Computed values

When Ga3Ni12Sn (No. 123) is calculated with r2SCAN meta-GGA, the electric field gradient V_zz at Sn is 2.01 ×10²¹ V/m² and the (V_xx − V_yy)/V_zz at the Sn site is 0.00.
We ran HSE06 hybrid DFT on SrGeSe3 (C2/m) and found that its theoretical direct gap E_g^dir is 2.16 eV and its theoretical band gap in the presence of spin-orbit coupling is 1.97 eV.
When Cr2MgO6 (No. 38) is calculated with r²SCAN+U, the magnetisation μ_0M is 0.18 T.
When CuMnSe3Sr (No. 11) is calculated with r2SCAN meta-GGA, the occupation n_3d per Cu atom is 9.7, the barycentre of the filled part of the Cu 3d band referenced to the Fermi energy is -2.31 eV, the occupation n_3d per Mn atom is 5.3, the barycentre of the filled part of the Mn 3d band referenced to the Fermi energy is -3.35 eV, the occupation n_4p per Se atom is 5.0 and the barycentre of the filled part of the Se 4p band referenced to the Fermi energy is -2.90 eV.
We ran r2SCAN meta-GGA on In2La8Sc (No. 71) and found that its net spin moment is 0.0 μB/atom.
We ran r2SCAN meta-GGA on Sc2Mn3Al (C2) and found that its net spin moment is 0.0 μB/atom.
We ran r2SCAN meta-GGA on C2NV6 (No. 164) and found that its Fermi-level DOS projected onto V 3d orbitals (per eV per V atom) is 0.61, its Fermi-level DOS projected onto C 2p orbitals (per eV per C atom) is 0.025 and its Fermi-level DOS projected onto N 2p orbitals (per eV per N atom) is 0.026.
We ran r2SCAN meta-GGA on BaCaGaGeN (No. 11) and found that its V/N is 23 Å3/atom.
We ran r2SCAN meta-GGA on Pd6SiY2 (No. 225) and found that its L* is 76, its CIE a* is -1, its CIE 1976 b* coordinate is -1 and its chroma in the CIE L*a*b* colour space is 2.
When Ba2CeAg2Se5 (C2/m) is calculated with r²SCAN+rVV10, the electric field gradient V_zz at Ag is 4.45 ×10²¹ V/m², the (V_xx − V_yy)/V_zz at the Ag site is 0.12, the electric field gradient V_zz at Ba is 7.08 ×10²¹ V/m², the (V_xx − V_yy)/V_zz at the Ba site is 0.08, the Ba quadrupolar coupling magnitude is 40.4 MHz and the highest-frequency Ba NQR line is 20.2 MHz.
As measured, F4NaYb (alloy, P-6) has a formation enthalpy of -2253 kJ/mol (298 K, oxide melt solution calorimetry). When F4NaYb (No. 1) is calculated with r2SCAN meta-GGA, the E_form is -3.8 eV per atom.
When CuPt3Sn4Y2 (No. 115) is calculated with r2SCAN meta-GGA, the occupation n_4d per Y atom is 2.0, the barycentre of the filled part of the Y 4d band referenced to the Fermi energy is -2.28 eV, the occupation n_5d per Pt atom is 9.1, the barycentre of the filled part of the Pt 5d band referenced to the Fermi energy is -3.77 eV, the occupation n_3d per Cu atom is 9.7 and the barycentre of the filled part of the Cu 3d band referenced to the Fermi energy is -3.13 eV.